First-principles data

At the r2SCAN level, Bi1 Cu2 Li1 S4 (I4̄2m) ((001) biaxial strain, ε = -0.75%) shows a lattice parameter along the a axis of 5.462 Å, a c-axis length of 11.14 Å, a ρ of 4.706 g cm⁻³, an average nearest-neighbor distance of 2.333 Å, a shortest Li–neighbor distance in the first coordination shell of 2.411 Å and a longest Li–X distance (X = first-shell neighbor) of 2.411 Å.

At the r2SCAN level, Al1 In1 P2 (P3m1) (pressurized to 2 GPa) shows a lattice parameter along the a axis of 3.974 Å, a c-axis length of 6.561 Å, a ρ of 3.771 g cm⁻³, an average nearest-neighbor distance of 2.396 Å, a shortest P–neighbor distance in the first coordination shell of 2.347 Å and a longest P–X distance (X = first-shell neighbor) of 2.537 Å.

At the r2SCAN level, NbTe (niobium monotelluride) (P6̄m2) shows a lattice parameter along the a axis of 3.686 Å, a c-axis length of 3.684 Å, a ρ of 8.447 g cm⁻³, an average nearest-neighbor distance of 2.815 Å and a mean separation ⟨d⟩ between niobium and its 6 closest neighbors of 2.815 Å.

At the PBEsol level, corundum vanadium(III) oxide (R3̄c) ((112̄0) biaxial strain, ε = -2%) shows a lattice parameter along the a axis of 4.729 Å, a c-axis length of 13.94 Å, a ρ of 5.419 g cm⁻³, an average nearest-neighbor distance of 1.925 Å, a shortest O–neighbor distance in the first coordination shell of 1.923 Å and a longest O–X distance (X = first-shell neighbor) of 2.008 Å. Experiment gives unstrained V2O3 (R-3c) a density of 4.843 g/cm³ (295.2 K). Experiment gives unstrained V2O3 (corundum, R-3c) a = 4.952, c = 14.003 Å (single crystal, metallic phase).

According to r2SCAN, γ-molybdenum monocarbide (P6̄m2) ((0001) biaxial strain, ε = -1%) has a lattice parameter along the a axis of 2.882 Å, a c-axis length of 2.829 Å, a ρ of 8.810 g cm⁻³, an average nearest-neighbor distance of 2.184 Å, a shortest C–neighbor distance in the first coordination shell of 2.184 Å and a longest C–X distance (X = first-shell neighbor) of 2.184 Å. Experimentally, unstrained MoC (γ, hexagonal, P-6m2) has a = 2.898, c = 2.809 Å (possibly oxygen-stabilised) and a density of 8.65 g/cm³.

According to r2SCAN, Ca1 I1 O6 Rb1 Sr1 (R3) (pressurized to 5 GPa) has a lattice parameter along the a axis of 6.108 Å, a c-axis length of 13.99 Å, a ρ of 4.805 g cm⁻³, an average nearest-neighbor distance of 2.046 Å, a shortest I–neighbor distance in the first coordination shell of 1.867 Å and a longest I–X distance (X = first-shell neighbor) of 1.876 Å.

According to r2SCAN, As1 Ga2 O8 Ta1 (Cmmm) ((010) biaxial strain, ε = -3.6%) has a lattice parameter along the a axis of 6.074 Å, a unit-cell parameter b of 6.683 Å, a c-axis length of 5.733 Å, a ρ of 7.468 g cm⁻³, an average nearest-neighbor distance of 1.838 Å and a shortest As–neighbor distance in the first coordination shell of 1.778 Å.

According to r2SCAN, Ag1 Pd3 (Cmmm) has a lattice parameter along the a axis of 5.544 Å, a unit-cell parameter b of 8.035 Å, a c-axis length of 2.770 Å, a ρ of 11.50 g cm⁻³, an average nearest-neighbor distance of 2.770 Å and a mean separation ⟨d⟩ between palladium and its 12 closest neighbors of 2.794 Å.

According to r2SCAN, Ba1 Pt2 Zn2 (I4/mmm) has a lattice parameter along the a axis of 4.365 Å, a c-axis length of 10.97 Å, a ρ of 10.46 g cm⁻³, an average nearest-neighbor distance of 2.741 Å, a shortest Pt–neighbor distance in the first coordination shell of 2.583 Å and a longest Pt–X distance (X = first-shell neighbor) of 2.721 Å.

According to r2SCAN, Ge7 Si3 (R3m) has a lattice parameter along the a axis of 3.959 Å, a c-axis length of 48.44 Å, a ρ of 4.491 g cm⁻³, an average nearest-neighbor distance of 2.407 Å, a shortest Ge–neighbor distance in the first coordination shell of 2.404 Å and a longest Ge–X distance (X = first-shell neighbor) of 2.458 Å.

At the r²SCAN+rVV10 level, SnBr₂ (stannous bromide) (C2/m) (pressurized to 6 GPa) shows a lattice parameter along the a axis of 11.99 Å, a unit-cell parameter b of 4.195 Å, a c-axis length of 9.453 Å, a ρ of 5.838 g cm⁻³, an average nearest-neighbor distance of 2.829 Å and a shortest Sn–neighbor distance in the first coordination shell of 2.782 Å. Experiment gives SnBr2 (Pnma) at ambient pressure a density of 4.923 g/cm³.

At the r2SCAN level, NH₄Cl (ammonium chloride) (P4̄3m) shows a lattice parameter along the a axis of 3.831 Å, a ρ of 1.580 g cm⁻³, an average nearest-neighbor distance of 1.241 Å and a mean separation ⟨d⟩ between chlorine and its 4 closest neighbors of 2.286 Å. Measurements on NH4Cl (sal ammoniac, Pm-3m) find a density of 1.53 g/cm³.

At the r2SCAN level, t-zirconium dioxide shows a lattice parameter along the a axis of 3.601 Å, a c-axis length of 5.228 Å, a ρ of 6.036 g cm⁻³, an average nearest-neighbor distance of 2.074 Å and a mean separation ⟨d⟩ between zirconium and its 4 closest neighbors of 2.074 Å. When it is measured, a = 5.11 Å (tetragonal, face-centred fluorite-type cell) and the density is 6.1 g/cm³ (tetragonal, high-temperature form).

According to PBEsol, Rb2Sn2SbBi (Cm) has a lattice parameter along the a axis of 7.713 Å, a unit-cell parameter b of 4.476 Å, a c-axis length of 13.50 Å, a ρ of 5.268 g cm⁻³, an average nearest-neighbor distance of 3.184 Å and a mean separation ⟨d⟩ between tin and its 3 closest neighbors of 2.948 Å.

According to r2SCAN, Ge1 Si2 Sn2 (R3̄m) ((0001) biaxial strain, ε = +1.6%) has a lattice parameter along the a axis of 4.249 Å, a c-axis length of 51.58 Å, a ρ of 4.525 g cm⁻³, an average nearest-neighbor distance of 2.513 Å, a shortest Sn–neighbor distance in the first coordination shell of 2.595 Å and a longest Sn–X distance (X = first-shell neighbor) of 2.833 Å.

At the r2SCAN level, C2 Ga1 In1 Nb4 (P6̄m2) shows a lattice parameter along the a axis of 3.161 Å, a c-axis length of 13.98 Å, a ρ of 7.960 g cm⁻³ and an average nearest-neighbor distance of 2.372 Å.

At the r2SCAN level, Mo3 Nb5 (P4/mmm) (pressurized to 6 GPa) shows a lattice parameter along the a axis of 3.204 Å, a c-axis length of 12.89 Å, a ρ of 9.445 g cm⁻³, an average nearest-neighbor distance of 2.750 Å, a shortest Mo–neighbor distance in the first coordination shell of 2.740 Å and a longest Mo–X distance (X = first-shell neighbor) of 2.778 Å.

According to r2SCAN, Ta₃AlC₂ MAX phase (pressurized to 16 GPa) has a lattice parameter along the a axis of 3.030 Å, a c-axis length of 18.78 Å, a ρ of 13.21 g cm⁻³, an average nearest-neighbor distance of 2.261 Å, a shortest C–neighbor distance in the first coordination shell of 2.156 Å and a longest C–X distance (X = first-shell neighbor) of 2.177 Å. Experimentally, Ta3AlC2 (MAX phase, P63/mmc) at ambient pressure has a = 3.09, c = 19.15 Å. Experimentally, Ta3AlC2 (P63/mmc) at ambient pressure has a density of 12.2 g/cm³ (theoretical density from lattice parameters).

According to HSE06+D3, HfS2 (R-3m) (at 0.5 GPa) has a lattice parameter along the a axis of 3.610 Å, a c-axis length of 18.09 Å, a ρ of 5.920 g cm⁻³, an average nearest-neighbor distance of 2.529 Å, a shortest Hf–neighbor distance in the first coordination shell of 2.529 Å and a longest Hf–X distance (X = first-shell neighbor) of 2.529 Å. As measured, HfS2 (P-3m1) at ambient pressure has a density of 6.03 g/cm³.

At the r2SCAN level, ZrTiCo2Cu2In2 (P-4m2) shows a lattice parameter along the a axis of 4.378 Å, a c-axis length of 6.247 Å, a ρ of 8.512 g cm⁻³, an average nearest-neighbor distance of 2.660 Å, a shortest In–neighbor distance in the first coordination shell of 2.631 Å and a longest In–X distance (X = first-shell neighbor) of 3.123 Å.

At the PBEsol level, Nb1 Ta1 Ti1 (P3m1) shows a lattice parameter along the a axis of 4.592 Å, a c-axis length of 2.827 Å, a ρ of 10.35 g cm⁻³ and an average nearest-neighbor distance of 2.780 Å.

According to PBEsol, AuGeAs (P3m1) has a lattice parameter along the a axis of 3.650 Å, a c-axis length of 4.865 Å, a ρ of 10.19 g cm⁻³ and an average nearest-neighbor distance of 2.641 Å.

At the r2SCAN level, K2NiF4-type C2S shows a lattice parameter along the a axis of 3.566 Å, a c-axis length of 11.64 Å, a ρ of 3.864 g cm⁻³, an average nearest-neighbor distance of 1.941 Å, a shortest O–neighbor distance in the first coordination shell of 1.783 Å and a longest O–X distance (X = first-shell neighbor) of 1.808 Å. In experiments on it, a = 3.564, c = 11.66 Å (powder). In experiments on Ca2SiO4 (α'), the density is 3.31 g/cm³.

At the HSE06 level, Li1 O4 Rb1 W1 (I4̄) (uniaxial strain ε = -2.4% along [001]) shows a lattice parameter along the a axis of 5.824 Å, a c-axis length of 7.833 Å, a ρ of 4.253 g cm⁻³, an average nearest-neighbor distance of 1.969 Å, a shortest Rb–neighbor distance in the first coordination shell of 2.997 Å and a longest Rb–X distance (X = first-shell neighbor) of 3.509 Å.